Simulation summary

At the r2SCAN+rVV10 level, LaB2O4Cl [P-1] shows a volume of 13.3 Å³/atom. When LaB2O4Cl (P-1) is measured, the volume is 13.53 Å³/atom (diffraction).
At the r²SCAN level, KLiBaZnF6 [F-43m] shows a volume of 13.0 Å³/atom.
According to HSE06, Mg3BN3 [P63/mmc] has a volume of 12.4 Å³/atom. In the lab, it shows a volume of 12.46 Å³/atom (diffraction).
According to r²SCAN, ZrTa2N4 [C2/m] has a volume of 12.3 Å³/atom.